DFT results

| Crystal | Space group | Case | lab value | Functional | Remark | Result |
|---|---|---|---|---|---|---|
| sphalerite-type cadmium(II) telluride | - | +1.6% uniaxial strain along [110], other dimensions held | - | r²SCAN | - | lowest Γ-point phonon frequency excluding acoustic modes (imaginary reported as negative) 131.5 cm-1 |
| Zr4C2SbP | P-6m2 | - | - | PET-OMat-S (machine-learned potential) | - | stiffness matrix element C44 101.8 GPa; isotropic Poisson ratio (VRH) 0.265; longitudinal wave speed cL in a polycrystal 6.213 km/s; vt (polycrystal) 3.511 km/s; Debye temperature from elastic wave velocities 452.9 K |
| indium(I) oxide | P6_3mc | - | - | GGA-PBEsol | - | average volume per atom 19 Å^3/atom |
| Hf2Ru | P4/mmm | on the lattice of Ta2Ru | - | SevenNet-l3i5 (machine-learned potential) | without LO-TO splitting | maximum zone-center phonon frequency (no LO-TO splitting) 220 cm-1 |
| Ba2CaZn3O3S3 | R3 | -4.5% biaxial strain in the (0001) plane, other dimensions held | - | MACE-MPA-0 (machine-learned potential) | - | E_strained − E_unstrained 40.67 meV/atom; ⟨σ∥⟩ (tension positive) -7.811 GPa |
| BaLa2Ga3 | P4/mmm | on the lattice of CaLa2Ga3 | - | MACE-MPA-0 (machine-learned potential) | without LO-TO splitting | maximum zone-center phonon frequency (no LO-TO splitting) 146 cm-1 |
| HfZrS4 | P-3m1 | +0.75% biaxial strain in the (0001) plane | - | MACE-MPA-0+D3(BJ) (machine-learned potential) | - | average volume per atom 22 Å^3/atom |
| AlB3N4 | P-43m | - | - | r²SCAN | - | average volume per atom 7 Å^3/atom |
| Rb4HIBr2 | P2/m | - | - | N12-SX | doubtful | mh* (harmonic average over directions) 6.543 mₑ |
| Ti2AgCuGa2 | P-6m2 | at 12 GPa | - | r²SCAN+SOC | - | density of electronic states g(E) within roughly 0.2 eV on either side of the Fermi level 0.762 states/eV per atom |
| elpasolite Cs2NaInF6 | - | - | density = 4.87 g/cm³ (K2NaCrF6 type, X-ray density), a = 8.905 Å (diffraction) | GGA-PBEsol | - | density ρ 4.915 g cm⁻³; mean nearest-neighbour distance 2.328 angstrom; unit cell dimension a 8.877 angstrom; avg. NN distance at the Cs site (12 neighbors) 3.141 angstrom |
| SrZn2AlSi | I4mm | - | - | GGA-PBEsol | without LO-TO splitting | maximum zone-center phonon frequency (no LO-TO splitting) 377 cm-1 |
| TaMn | Pm-3m | - | - | MS2 | - | average volume per atom 14 Å^3/atom |
| Bi2VSbO8 | I-4 | at 20 GPa | - | mBEEF | - | average volume per atom 12 Å^3/atom |
| TiFeNiAl | F-43m | - | - | r²SCAN | - | average volume per atom 12 Å^3/atom |
| BiTeF | P3m1 | - | - | rVV10 | - | average volume per atom 26 Å^3/atom |